[r2SCAN meta-GGA] MoN (molybdenum mononitride) (#194), biaxially strained by +1.6% in the (0001) plane: volume = 10.2 Å³/atom; vs experiment: unstrained MoN (P63mc): volume = 10.01 Å³/atom (diffraction)